PBE+U run on Bi2RuAlO6 [R-3] finished: density of states N(E) averaged over approximately EF ± 0.2 eV = 0.454 states/eV per atom, electron spin polarization in an energy window around EF = -78.96 %, largest single-site spin moment (m_max) = 0.624 Bohr magnetons
PET-OMAD-S (machine-learned potential) run on ScInN2 [P4/nmm] finished: arithmetic mean of the Voigt and Reuss shear moduli = 112.5 GPa, polycrystalline Young's modulus (Hill) = 280.0 GPa, C11 = 354.9 GPa, C12 = 72.67 GPa, C13 = 125.8 GPa, C33 = 289.7 GPa
SevenNet-0 (machine-learned potential) run on HfTa2W4N7 [C2/m] (remark: without LO-TO splitting) finished: highest-frequency Γ mode without LO–TO splitting = 573 cm⁻¹
AM05 run on Sr2NbZrO6 [P4/mmm], external pressure of 5 GPa finished: average volume per atom = 13.3 A^3/atom
rev-vdW-DF2 run on Pb3NbPO8 [R3m] (remark: doubtful) finished: harmonic average of the effective mass of holes over crystal directions = 3.072 m₀
LDA run on Zr2Se3S3, sheet, +2% biaxial strain in its plane (remark: doubtful) finished: ionization energy = 5.54 eV
PET-OMat-S (machine-learned potential) run on SnSi2Ge3 [C222] finished: average volume per atom = 24.3 A^3/atom
HSE06 run on BaAlSiH [P3m1], -1.6% equibiaxial strain in (0001) finished: computed lowest direct bandgap = 1.863 eV
PBE+D3(BJ) run on tetragonal AgI [P4/nmm] finished: lattice parameter a = 4.393 angstrom, unit cell dimension c = 6.231 angstrom, mass density = 6.483 g/cm³, mean nearest-neighbour (NN) spacing = 2.885 angstrom, shortest distance between silver and a neighbouring atom = 2.885 angstrom [measured: AgI (phase not stated): density 5.67 g/cm³ (298 K)]
rigid-ion Morse (force field) run on octalithium stannate (Li8SnO6) [P63cm] finished: min. optical phonon freq. at Γ (imag. as negative) = 57.91 cm⁻¹
SCAN run on iron(II) telluride (FeTe) [Fm-3m] (remark: not the ground state; doubtful) finished: average volume per atom = 20.7 A^3/atom [measured: FeTe (P63/mmc): volume 17.67 Å³/atom (diffraction)]
PBEsol run on Al6N5P [P3m1] finished: B0 = 160 GPa
r2SCAN+rVV10 run on ordered Sn0.5Si0.5O2 [R-3m], external pressure of 8 GPa (remark: doubtful) finished: harmonic average of the effective mass of holes over crystal directions = 3.801 m₀
PBE run on CuZr [Cm], -0.75% equibiaxial strain in (001) finished: density of states N(E) averaged over approximately EF ± 0.2 eV = 1.044 states/eV per atom, elastic strain energy = 0.873 meV atom⁻¹, mean biaxial stress (tension positive) = -0.724 GPa
PET-OMAD-S (machine-learned potential) run on TaNbCN [Amm2], started as Pm finished: average volume per atom = 10.8 A^3/atom
r2SCAN run on orthorhombic tridymite (SiO2) [C2221] finished: computed band gap Eg = 6.08 eV [measured: SiO2 (phase not stated): band gap 9.0 eV (indirect)]